At the DFT-r2SCAN level, Sc4Pd2AgIn in R-3m (+1% biaxial strain in the (11-20) plane) shows a cell parameter along the c axis of 23.80 Å, a crystal density of 6.478 g/cm3, a mean NN distance of 2.892 Å, a minimum first-shell coordination distance d_min of Sc of 2.868 Å, a longest Sc–X distance (X = first-shell neighbor) of 3.387 Å and an εzz (z normal to the (112̄0) plane) of -1.064 %. At the DFT-PBEsol level, SmScSi in I4/mmm (+2.4% biaxial strain in the (100) plane) shows a cell parameter along the c axis of 16.05 Å, a crystal density of 5.101 g/cm3, a mean NN distance of 2.949 Å, a minimum first-shell coordination distance d_min of Sm of 3.147 Å, a longest Sm–X distance (X = first-shell neighbor) of 3.825 Å and an εzz (z normal to the (100) plane) of -1.587 %. In the lab, unstrained SmScSi (I4/mmm) shows a = 4.255, c = 15.56 Å (diffraction).